formula & symmetry & case & functional & remark & result & measured \\
\hline
Sr$_{2}$Y$_{2}$O$_{4}$IBr & P4mm & 1/1 SL & r²SCAN & - & average volume per atom 22.0 A^3/atom & - \\
Mo$_{2}$AsP & Pmm2 & 1/1 SL & AM05 & - & density of states within about 0.4 eV of the Fermi energy 0.450 states/eV per atom & - \\
L12 Ni$_{3}$Mn & - & - & PBEsol & - & average volume per atom 10.8 A^3/atom & volume = 11.60 Å³/atom (diffraction) \\
MnSeTe & - & 2D sheet, 2L, parallel orientation, Se eclipsing Se & r²SCAN+rVV10+SOC & doubtful & workfunction 4.80 eV & - \\
TiNbFe$_{3}$Pt$_{3}$ & Pmm2 & 1/1 SL & PBEsol & - & net magnetization 0.56 μ_B/atom & - \\
CsRbH$_{2}$Te$_{2}$ & Pm & 1/1 SL & r²SCANh & - & calculated energy gap 3.43 eV & - \\
molybdenum monoarsenide & P$\bar{6}$m2 & - & HSE06 & - & calculated energy gap 0.00 eV & - \\
wurtzite cadmium selenide & - & - & PBEsol & - & average volume per atom 28.3 A^3/atom & volume = 28.05 Å³/atom (diffraction) \\
TaMoCoRh & Pmmm & - & LDA & doubtful: it includes the strain energy of another functional's geometry & heat of formation -0.20 eV per atom & - \\
AgGa$_{3}$P$_{2}$Se$_{2}$ & P$\bar{4}$m2 & - & r²SCAN & - & harmonic mean of the directional hole effective masses 0.301 mₑ & - \\
Cs$_{2}$SnGeI$_{6}$ & Fm$\bar{3}$m & 1/1 SL & PBEsol & - & average volume per atom 42.9 A^3/atom & - \\
TaNbS4 & R3m & 1 + 1 superlattice & rVV10 & - & average volume per atom 19.8 A^3/atom & - \\
BaCo$_{3}$Pb$_{2}$ & P6/mmm & - & r²SCAN & - & density of states within about 0.4 eV of the Fermi energy 0.870 states/eV per atom & - \\
TiGaRuIr & F$\bar{4}$3m & 1/1 SL & optB86b-vdW & - & density of states within about 0.4 eV of the Fermi energy 0.282 states/eV per atom & - \\
tungsten tetraboride & Immm & - & HSE06 & doubtful: it includes the strain energy of another functional's geometry & heat of formation -0.12 eV per atom & - \\
Hf$_{4}$Os$_{2}$Al$_{3}$In$_{3}$ & P$\bar{3}$m1 & 2/2 SL & r²SCAN & - & calculated energy gap 0.00 eV & - \\
InGaP2 & P3m1 & 2 + 2 superlattice & r²SCAN & - & average volume per atom 22.9 A^3/atom & - \\
BeGa$_{2}$Te$_{4}$ & I$\bar{4}$ & - & PBEsol & - & heat of formation -0.31 eV per atom & - \\
TaSbRh$_{6}$ & P4/mmm & 1/1 SL & OFR2 & - & density of states within about 0.4 eV of the Fermi energy 0.666 states/eV per atom & - \\
Mn$_{2}$FeIr$_{2}$CoAl$_{2}$ & P$\bar{4}$m2 & - & HISS & - & net magnetization 1.58 μ_B/atom & - \\
ZrAuGa & P6$_{3}$/mmc & - & PET-OMAD-S (machine-learned potential) & - & heat of formation -0.64 eV per atom & - \\
Sr4CaCdN2Bi2 & P4/mmm & 1 + 1 superlattice & TASK & - & conduction-band effective mass 0.20 mₑ & - \\
Nb$_{5}$RuSi$_{2}$ & P$\bar{4}$m2 & - & rev-vdW-DF2 & doubtful: it includes the strain energy of another functional's geometry & heat of formation -0.43 eV per atom & - \\
fergusonite lutetium niobate & - & - & r²SCAN & - & conduction-band effective mass 1.80 mₑ & - \\